First-principles data

When lanthanum borate (space group R-3c) is calculated with r2SCAN, the ρ is 4.69 g cm⁻³, the energy relative to competing phases is 67 meV per atom and the crystal binding energy relative to isolated atoms is 7.00 eV atom⁻¹. In experiments on LaBO3 (high-temperature monoclinic, P21/m), the density is 5.12 g/cm³ (X-ray density).
We ran r2SCAN on Pd2Be (space group I4/mmm) and found that its elastic shear modulus is 70.1 GPa and its Young's modulus E is 187 GPa.
When Cs3Br (space group Pm-3m) (without spin polarization) is calculated with r²SCAN+rVV10, the formation energy per atom is -0.90 eV atom⁻¹.
When perovskite-type EuRh3B is calculated with PBE, the bulk modulus is 162 GPa.
We ran r2SCAN on TcP3 (space group P2_1/m) and found that its first-step gravimetric O2 capacity is 79.6 %.
We ran r2SCAN on MnFe2IrO8 (space group C2/m) and found that its magnetic moment per atom is 0.39 μB/atom.
We ran HSE06 on lanthanum oxyhydroxide (space group Pca2_1) and found that its formation energy per atom is -2.66 eV atom⁻¹.
We ran r2SCAN on beta-PtO2 (space group Pnnm) and found that its calculated lowest direct bandgap is 1.09 eV.
We ran r2SCAN on La4Mg2PdAl3 (space group Immm) and found that its formation energy per atom is -0.41 eV atom⁻¹.
We ran HSE06+D3 on lanthanum hafnium oxynitride (space group P2_12_12_1) and found that its formation energy per atom is -3.04 eV atom⁻¹.
We ran G0W0 with the Bethe-Salpeter equation (from r²SCAN) on KSeH (space group P2_1/m) and found that its calculated E_g^opt (G0W0+BSE) is 4.43 eV, its energy of the lowest-lying direct excitonic state at the G₀W₀+BSE level is 4.43 eV and its calculated binding energy of the exciton associated with the optical gap is 0.77 eV.
When NaCuFe4O8 (space group R3m) is calculated with r2SCAN, the calculated energy band gap is 0.12 eV.
When bilayer nickelate La326 is calculated with r2SCAN (remark: the magnetic order is undecided), the magnetic moment per atom is 0.10 μB/atom.
When magnesium orthotitanate (space group Pbam) is calculated with r2SCAN, the mean atomic volume is 10.2 A^3/atom.
When Ag3W3O10 (space group P2/m) is calculated with PBEsol, the ρ is 7.99 g cm⁻³ and the D(E_F) is 0.16 per eV per atom.
We ran r2SCAN on Tl2ZrF6 (space group P-3m1) and found that its mean atomic volume is 17.3 A^3/atom.
When KCu2TaS4 (space group Ama2) is calculated with HSE06, the calculated lowest direct bandgap is 3.04 eV.
We ran r2SCAN on LaNiB4 (space group Cmmm) and found that its mean atomic volume is 10.9 A^3/atom.
We ran r2SCAN on CsCo3S4 (space group Ima2) and found that its largest local moment is 2.34 μB and its spontaneous magnetization is 0.00 T.
We ran r2SCAN on Cs2CdTe2 (space group Ibam) and found that its ρ is 4.53 g cm⁻³, its energy relative to competing phases is -46 meV per atom and its crystal binding energy relative to isolated atoms is 2.50 eV atom⁻¹.
When TiHg (space group P4/mmm) is calculated with r2SCAN, the mean atomic volume is 18.6 A^3/atom. In the lab, TiHg (P4/mmm) shows a volume of 18.29 Å³/atom (diffraction).
When MnAl2Te4 (space group I-42m) is calculated with r²SCANh, the magnetic moment per atom is 0.00 μB/atom.
We ran a learned potential, which relaxed it where DFT didn't on La6Pd2Bi (space group Immm) and found that its MLIP-optimized volume is 30.76 A^3/atom, its formation energy from geometry optimization with a machine learning interatomic potential alone is -0.566 eV atom⁻¹ and its ML-predicted energy above hull at the ML-relaxed geometry is 94 meV per atom.
When LiLuOF2 (space group P4/nmm) is calculated with r2SCAN, the mean atomic volume is 11.0 A^3/atom.